Calculated properties

PbVO3 (space group P4mm), spins alternating (100) planes | DFT (PBEsol) | density 7.663 g/cm³ | ⟨dNN⟩ 1.928 Å
GaNi3 (space group Fm-3m) | DFT (PBEsol) | density 9.261 g/cm³ | ⟨dNN⟩ 2.428 Å | lattice constant a 5.607 Å | average Ni-site bond length (8 nearest neighbors) 2.428 Å
D03 Fe3Ga (space group Fm-3m) | DFT (PBE) | density 8.258 g/cm³ | ⟨dNN⟩ 2.493 Å | lattice constant a 5.757 Å | average Ga-site bond length (8 nearest neighbors) 2.493 Å [measured: a = 5.812 Å]
PbHgSSe (space group P3m1) | DFT (PBEsol) | density 6.787 g/cm³ | ⟨dNN⟩ 2.654 Å | lattice constant a 4.346 Å | c-axis length 7.759 Å | average Hg-site bond length (4 nearest neighbors) 2.638 Å